Computed values

Fe6GaB2 in Immm, No. 71 was studied in r²SCAN, where its E_f equals -0.1 eV per atom.
Mg2PtGe in P63/mmc was studied in r²SCAN, where its formation energy E_f of the most favorable swap defect between two different elements equals 0.86 eV.
Within r²SCAN+U, Ca3BeCo16O32 in P1 is found to have a highest magnetic moment on any atom of 1.05 μB, a magnetic polarization J of 0.00 T and an energy of the lowest non-ferromagnetic order relative to the ferromagnetic state of -14 meV per magnetic atom.
Within r²SCAN, CuAu-I-type MnPd is found to have a cell volume per atom of 15 Å³ per atom. When it is measured, the volume is 14.84 Å³/atom (diffraction).
The (011) face of LiIr3 in Imm2, No. 44 was studied in r²SCAN, where its surface energy σ equals 2.3 J m-2.
PrMnO4 in I41/amd was studied in r²SCAN+rVV10, where its electron density-of-states effective mass equals 8.28 mₑ, its valence-band DOS effective mass equals 7.92 mₑ, its minimum energy separation to the next conduction band for states near the CBM equals 0.34 eV, its lightest principal electron mass equals 3.51 mₑ, its m*_e along the heaviest axis equals 8.57 mₑ and its splitting between the spin-up and spin-down conduction band minima equals 0.00 eV.
Within r²SCAN, YBi7Zn16V8O48 in P1, No. 1 is found to have a cell volume per atom of 13 Å³ per atom.
Within r²SCAN, the (010) face of ScCoAl in Cmcm, No. 63 is found to have a surface energy σ of 1.6 J m-2.
Within r²SCAN, MnIr5 in Cmmm, No. 65 is found to have a highest magnetic moment on any atom of 3.40 μB, a magnetic polarization J of 0.29 T, an absolute value of the spin polarization at E_F of 20 % and an energy of the lowest non-ferromagnetic order relative to the ferromagnetic state of 76 meV per magnetic atom.
Within r²SCAN, Sr2Pt4SbAs2 in I-4m2 is found to have a net magnetization of 0.0 μB/atom.
The (221) face of TaNb2Si2 in P4/mbm, No. 127 was studied in r²SCAN, where its work function φ equals 4.3 eV.
Within r²SCAN, Ba5Cu40P20Cl in I4/m (no spin) is found to have a crystal density of 6.34 g/cm3, a cohesive energy per atom of 3.88 eV per atom and a density of states at the Fermi energy of 0.276 per eV per atom.